Simulation summary

formula & symmetry & case & method & remark & result & observed \\
\hline
Sc2Rh4GaAl & P4/mmm & - & rev-vdW-DF2 & - & mean atomic volume 14.9 Å³/atom & - \\
Ni3Sn-type InNi3 & - & at 16 GPa & BEEF-vdW & - & net magnetization 0.11 μB per atom & - \\
AlInIr2Zr2 & P-6m2, no. 187 & - & PET-OMAD-S (machine-learned potential) & without LO-TO splitting & highest optical phonon frequency at Γ 307 cm⁻¹ & - \\
AlCdSbSe & R3m, no. 160 & - & HSE & - & ΔEf -0.55 eV atom⁻¹ & - \\
Al2Co3Mn & P-3m1, no. 164 & - & r²SCAN & - & DOS near EF (about ±0.4 eV) 0.522 states/eV per atom; spin polarisation near the Fermi level 39.43 %; largest local magnetic moment (spin contribution) 2.933 Bohr magnetons & - \\
CaP2S4 & I4/m, no. 87 & - & PET-MAD-S 1.6 (machine-learned potential) & without LO-TO splitting & highest optical phonon frequency at Γ 429 cm⁻¹ & - \\
SnPb2S3 & Immm, no. 71 & started as Imm2 & GGA-PBEsol & - & crystal density 6.970 g/cm^3; average distance from each atom to its closest neighbor 2.900 Å; a-axis lattice constant 4.131 Å; unit-cell edge length b 5.850 Å; c lattice constant 12.41 Å; shortest interatomic distance involving Pb 2.926 Å & - \\
wurtzite HgTe & P63mc, no. 186 & - & RPA@r2SCAN & doubtful: it includes the strain energy of another functional's geometry & relative total energy (P63/mmc phase taken as zero) -151.4 meV per atom & - \\
WZr4N5 & R-3m, no. 166 & - & GGA-PBEsol & - & mean atomic volume 11.4 Å³/atom & - \\
KAsHf2O6 & Amm2, no. 38 & - & GLLB-SC & doubtful & harmonic average of the effective mass of holes over crystal directions 2.587 m_0 & - \\
TaNaO3 & Cmmm, no. 65 & - & GGA-PBEsol & - & mean atomic volume 12.8 Å³/atom & TaNaO3 (Pnma): volume 11.74 Å³/atom (diffraction) \\
In2Au3Ag3 & C2, no. 5 & +3% biaxial strain in the (001) plane & r²SCAN & - & a-axis lattice constant 6.173 Å; unit-cell edge length b 16.90 Å; c lattice constant 5.752 Å; crystal density 12.67 g/cm^3; average distance from each atom to its closest neighbor 2.876 Å; shortest In nearest-neighbour distance 2.876 Å & - \\
TaCo2 & Fd-3m & spins ferromagnetic & GGA-PBEsol & - & DOS near EF (about ±0.2 eV) 1.410 states/eV per atom; spin polarisation near the Fermi level -14.92 %; largest local magnetic moment (spin contribution) 0.282 Bohr magnetons & - \\
IrAgS2 & P-3m1, no. 164 & on the lattice of NaIrS2 & TM & - & calculated bandgap 0.45 eV & - \\
Ge3SeTe2 & Pmmn, no. 59 & - & PET-OMat-S (machine-learned potential) & - & ΔEf -0.12 eV atom⁻¹ & - \\
CrLuB4 & Cmmm, no. 65 & - & OFR2 & - & mean atomic volume 9.3 Å³/atom & - \\
C38H22 & P21/c, no. 14 & at 2 GPa & DFT-LDA & - & electron band mass 2.92 m_0 & - \\
Ge4SiC & P3m1 & - & r²SCAN & - & mean atomic volume 18.5 Å³/atom & - \\
SnMg4SiO8 & P3m1, no. 156 & +2% uniaxial strain along [1-100] & rigid-ion Morse (force field) & - & strain energy per atom -1.110 meV per atom; σ_uniaxial (tensile > 0) -1.582 GPa & - \\
MoZrN2 & P4/mmm, no. 123 & - & LDA+SOC & - & DOS near EF (about ±0.2 eV) 0.636 states/eV per atom & - \\
NiSi & Pmmn, no. 59 & - & HSEsol & - & calculated bandgap 0.00 eV & NiSi (Pnma): band gap 0 eV (a metal, no gap) \\
NiScNS & P4/mmm, no. 123 & - & GGA-PBEsol & - & DOS near EF (about ±0.4 eV) 0.492 states/eV per atom & - \\
Ag2InYBa2S2Se4 & C2/m, no. 12 & +1.5% uniaxial strain along [100] & HSE & - & calculated bandgap 1.40 eV & - \\
Cr2Sc2CSi2 & C2/m, no. 12 & at 8 GPa & r²SCAN & - & longest Cr–X distance (X = first-shell neighbor) 1.857 Å; relative change in volume ΔV/V0 -4.572 % & - \\